Calculated properties

According to LDA, SrTi2GeO6 [P4/mmm] (remark: doubtful) has a mh* (harmonic average over directions) of 1.266 m_0. At the GGA-PBEsol level, PbFCl [P63/mmc] (+1% uniaxial strain along [0001]) shows a mean atomic volume of 20.5 Å^3/atom. As measured, unstrained PbFCl (P4/nmm) has a volume of 20.31 Å³/atom (diffraction). According to PET-OMat-S (machine-learned potential), Hg2Cd2SeTe3 [Pmmm] (remark: without LO-TO splitting) has a highest Γ-point phonon frequency of 121 cm⁻¹. At the GGA-PBE level, B2 AuCd [Pm3̄m] (biaxial ε∥ = +0.8%, (001) plane) shows a mean atomic volume of 19.5 Å^3/atom. Experiment gives unstrained AuCd (Pm-3m) a volume of 18.30 Å³/atom (diffraction). At the HSE06 level, an atomically thin sheet of SSeSn (remark: doubtful) shows an ionization energy of 6.63 eV. According to GGA-PBEsol, TiCuAl [P3m1] has a bulk modulus B of 119 GPa. At the LDA level, AuGaLi [F4̄3m] (in the unit cell of AuZnGa) shows an electronic DOS in a window of about ±0.2 eV centered on the Fermi energy of 0.420 states/eV per atom, an average Fermi velocity of 8.937 10⁵ m/s, a G_VRH of 2.02 GPa, a VRH-averaged elastic modulus E of 5.99 GPa, a c11 of 76.14 GPa and a c12 of 69.54 GPa. At the LDA level, GeS [R3m] (biaxial ε∥ = -1.5%, (0001) plane) shows an ε⊥ (normal to the (0001) plane) of 1.644 %.